Computed values

crystal, symmetry, observed, theory, remark, result
RuGa2, Fddd, -, PBEsol, -, volume per atom 13.9 A^3/atom
ytterbium dialuminide, "Fd-3m, #227", -, rev-vdW-DF2, -, volume per atom 20.0 A^3/atom
bromargyrite (silver bromide), -, static permittivity = 12.2 (rock salt), PBE0, -, static ε_r 15.4
α-sodium thioantimonate, -, -, r²SCANh, the highest of several in any direction, ω_LO(q → 0) 411 cm⁻¹
manganese tetraboride, "P2_1/c, #14", MnB4 (C2/m): volume = 7.33 Å³/atom (diffraction), r²SCAN+D3, -, volume per atom 7.1 A^3/atom
KSbSe2, P-1, -, r2SCAN, -, enthalpy of formation -0.82 eV per atom
bertrandite Be4Si2O9H2, -, "bulk modulus = 70 GPa (bertrandite, single crystal, isothermal, static compression)", vdW-DF3-opt2, -, compression modulus 72 GPa
half-Heusler titanium nickel tin, -, "Debye temperature = 417 K (calorimetric, low-temperature specific heat)", LAK, -, longitudinal acoustic velocity (v_L) 5.75 km/s; S-wave velocity V_S 3.33 km/s; Θ_D 420 K